Calculated properties

## Ni2W(110) surface (Immm, No. 71)
r²SCAN results
remark: on (110), next to W
r²SCAN barrier height ΔE‡ for dissociating adsorbed H2: 0.09 eV
energy of the H2 dissociation transition state with the r2SCAN functional: -0.36 eV

## Sn16Zn8Cd7RhSb32 (P-4, No. 81)
r2SCAN+rVV10 results
compression modulus: 48 GPa

## VSiAs(001) surface (P4/nmm, No. 129)
RPBE results
H adsorption energy (RPBE): 0.13 eV

## SnPbSe2 (R-3m, No. 166)
r2SCAN+rVV10 results
volumetric mass density: 7.20 g/cm³
energy relative to competing phases: 26 meV per atom
energy of cohesion: 3.54 eV per atom
Fermi-level density of states: 0.00 per eV per atom

## alpha-quartz BeF2
HSE06 results
computed smallest direct band-gap energy Eg,dir: 11.16 eV

## Zr2Ti3Os (R-3m), (11-26) surface
r²SCAN results
vacuum work function: 3.55 eV

## Sc5Sb2 (Cmcm)
r2SCAN+rVV10 results
modulus of rigidity (G): 45 GPa
E-modulus: 113 GPa

## AlCo2Tb2(011) surface (Immm, No. 71)
r²SCAN results
surface formation energy: 1.40 J m-2

## DyMn6Ge6 (P6/mmm)
r²SCAN results
volume per atom: 14.5 A^3/atom
experimental value: volume 14.85 Å³/atom (diffraction)

## SnTiO4 (P2/c, No. 13)
HSE06 results
computed smallest direct band-gap energy Eg,dir: 4.65 eV
volumetric mass density: 5.84 g/cm³
energy relative to competing phases: 32 meV per atom

## LiFeGeO4 (R3)
HSE06 results
computed smallest direct band-gap energy Eg,dir: 4.60 eV
volumetric mass density: 3.68 g/cm³
energy relative to competing phases: -9 meV per atom

## zinc-blende AlN(110) surface
r²SCAN results
ionisation energy: 5.81 eV
experimental value: AlN (P63mc): ionisation energy 9.5 eV (air-exposed epitaxial film, unchanged after sputter and anneal, synchrotron ARUPS)